| Crystal | Symmetry | System | Functional | Remark | Result | experiment |
|---|---|---|---|---|---|---|
| dicalcium stannate | Pbam | shear strain of +1.2% between the [100] and [010] directions | GGA-PBEsol | - | E$_{strain}$ 0.421 meV atom⁻¹; shear stress 0.855 GPa | - |
| NbInP$_{2}$I$_{2}$ | P2/m | external pressure of 4.5 GPa | r2SCAN+rVV10 | - | density of states N(E) averaged over approximately E$_{F}$ ± 0.2 eV 0.434 states/eV per atom | - |
| SnMn$_{3}$O | R$\bar{3}$m | - | r2SCAN meta-GGA | - | density of states N(E) averaged over approximately E$_{F}$ ± 0.4 eV 0.513 states/eV per atom; maximum site-projected spin moment 3.402 Bohr magnetons | - |
| KMgSb | P4/nmm | on the lattice of KMgBi | PW91 | - | computed band-gap energy 1.1 eV | - |
| SrSnS3 | Pnma | +1.5% uniaxial strain along [100] | GGA-PBEsol | - | volume 22 Å³/atom | - |
| In2GaAlN4 | Pm | +3% biaxial strain in the (010) plane | GGA-PBE | - | volume 14 Å³/atom | - |
| AlSnCoRu | P4mm | (001) plane strained biaxially by +2% | GGA-PBE | - | density of states N(E) averaged over approximately E$_{F}$ ± 0.2 eV 0.368 states/eV per atom; spin polarization near the Fermi level 3.20 %; maximum site-projected spin moment 0.550 Bohr magnetons; E$_{strain}$ 10.55 meV atom⁻¹; mean in-plane normal stress in the tension-positive convention 5.734 GPa | - |
| Li$_{6}$NBr$_{3}$ | I4/m | starting from the I4/m structure | DFT-LDA | - | formation energy from the elements -1.3 eV atom⁻¹ | - |
| rock-salt CaSe | Fm-3m | - | DFT-LDA | without LO-TO splitting | ω$_{max}$(Γ) 191 cm-1 | highest zone-centre phonon 168 cm⁻¹ (single crystal, infrared reflection) |
| LaBC | I4mm | - | PET-OMat-S (machine-learned potential) | - | elastic tensor component C$_{11}$ 120.6 GPa; elastic tensor component C$_{12}$ 40.28 GPa; elastic tensor component C$_{13}$ 17.17 GPa; elastic tensor component C$_{33}$ 252.4 GPa; elastic tensor component C$_{44}$ -19.62 GPa | - |
| InSbSTe$_{2}$ | - | 2D form, cell parameters taken from BiSbSTe$_{2}$ | HSE06 hybrid DFT | - | computed band-gap energy 1.0 eV | - |
| ordered PbS$_{0.75}$Se$_{0.25}$ | Pm | - | GGA-PBE | - | computed direct band gap 0.269 eV | - |
| InGaSeTe | P-3m1 | +1% biaxial strain in the (0001) plane | PBE+D3(BJ) | - | volume 30 Å³/atom | - |
| CaSr$_{2}$F$_{6}$ | Immm | external pressure of 5 GPa | GGA-PBEsol | doubtful | hole effective mass (harmonic mean over directions) 2.150 m_e | - |
| PbZn5S3Se3 | Cm | - | GGA-PBEsol | - | conduction-band effective mass 0.20 m_e | - |
| B1 yttrium(III) phosphide | - | - | GGA-PBE | - | bulk elastic modulus 86 GPa | - |
| manganese(II) niobate | P4$_{2}$/mnm | - | GGA-PBEsol | - | maximum site-projected spin moment 3.840 Bohr magnetons | - |
| ordered GeS$_{0.5}$Se$_{0.5}$ | - | 2D form, in-plane ε$_{xx}$ = ε$_{yy}$ = -1.2% | GGA-PBE | - | computed direct band gap 1.438 eV | - |
| SbVN$_{2}$Cl$_{2}$ | - | 2D form, in-plane ε$_{xx}$ = ε$_{yy}$ = +1.6% | DFT-LDA | - | electron work function 6.0 eV | - |
| ordered Ge$_{0.75}$Si$_{0.25}$ | P3m1 | - | PET-MAD-S 1.6 (machine-learned potential) | - | formation energy from the elements 0.0 eV atom⁻¹ | - |
| tin(IV) oxide | P3$_{2}$21 | - | PBE+U | without LO-TO splitting | ω$_{max}$(Γ) 708 cm-1 | SnO2 (rutile, P42/mnm): highest zone-centre phonon 782 cm⁻¹ (single crystal, B2g) |
| Pb3GeO4 | Cm | - | HSE06@PBE | - | computed direct band gap 2.546 eV | - |
| CSi$_{2}$O$_{6}$ | C2 | - | vdW-DF-C09 | - | bulk elastic modulus 96 GPa | - |
| TiNi2Al | Fm-3m | - | r2SCAN meta-GGA | - | density of states N(E) averaged over approximately E$_{F}$ ± 0.2 eV 0.817 states/eV per atom; average Fermi velocity 3.235 10⁵ m/s; Voigt–Reuss–Hill shear modulus 73.72 GPa; Young's modulus E in the Hill approximation 194.8 GPa; elastic tensor component C$_{11}$ 239.2 GPa; elastic tensor component C$_{12}$ 152.1 GPa | TiNi2Al (phase not stated): Young's modulus 262.3 GPa (reaction phase in brazed joint, nanoindentation) |
| Ag$_{2}$Cr$_{6}$NaO$_{12}$ | P$\bar{3}$ | - | PBE+U | - | total magnetic moment per atom 0.7 Bohr magnetons per atom | - |
| ReMo$_{3}$S$_{8}$ | P$\bar{6}$m2 | external pressure of 2 GPa | PBE+D3(BJ) | - | length of lattice vector a 3.124 angstrom; cell parameter along the c axis 23.49 angstrom; D$_{calc}$ 6.110 g/cm3; mean distance to the closest neighbouring atom 2.392 angstrom; d$_{min}$(Re–first shell) 2.392 angstrom; maximum distance from Re to its first-shell neighbors 2.392 angstrom | - |
| NiFe$_{7}$ | P$\bar{6}$m2 | -2% [0001] uniaxial strain | PET-OMat-S (machine-learned potential) | - | volume 10 Å³/atom | - |
| ordered Hf$_{0.5}$Zr$_{0.5}$TaO$_{4}$ | Pm | -4.5% [100] uniaxial strain | GGA-PBEsol | - | volume 11 Å³/atom | - |
| AuMnSb | P4/nmm | cell parameters taken from LiAuSb | GGA-PBEsol | - | DOS(E$_{F}$) 0.886 states/eV per atom; spin polarization near the Fermi level -51.33 %; maximum site-projected spin moment 3.610 Bohr magnetons | unstrained AuMnSb (F-43m): ordered moment 4.2 μB (for Mn) |
| TaTiC | Imma | (001) plane strained biaxially by +1.5% | GGA-PBEsol | - | volume 13 Å³/atom | - |
| Cu$_{3}$Ni | I4/mmm | - | GGA-PBE | - | lowest zone-center optical phonon frequency (negative if imaginary) 174.1 cm-1 | - |
| ordered Ga$_{0.5}$Al$_{0.5}$P | R3m | shear strain of +1.2% between the [0001] and [1$\bar{1}$00] directions | GGA-PBEsol | doubtful | conduction-band effective mass 0.26 m_e | - |